Calculated properties

DFT-r2SCAN run on La5Ag2Ga2 (#64) finished: EFG Vzz (Ag) = 6.28 ×10²¹ V/m², EFG asymmetry (Ag) = 0.55, EFG Vzz (Ga) = -1.38 ×10²¹ V/m², EFG asymmetry (Ga) = 0.44, absolute value of the nuclear quadrupole coupling constant of gallium = 5.69 MHz, position of the highest-frequency peak in the gallium NQR spectrum = 2.94 MHz
DFT-r2SCAN run on Na2RuO4 (#14) finished: atomic volume = 12.6 Å³ per atom [lab value: volume 12.77 Å³/atom (293 K, diffraction)]
r2SCAN+rVV10 run on La3YSb2 (#71) finished: m(Y) = 0.40 μB
DFT-r2SCAN run on Ge2ON2 (#44) finished: shear elastic modulus = 59.1 GPa, modulus of elasticity in tension = 144 GPa, Poisson's ratio = 0.22, volumetric mass density = 4.56 g/cm³, bulk modulus (K) = 78.3 GPa, A^U = 2.7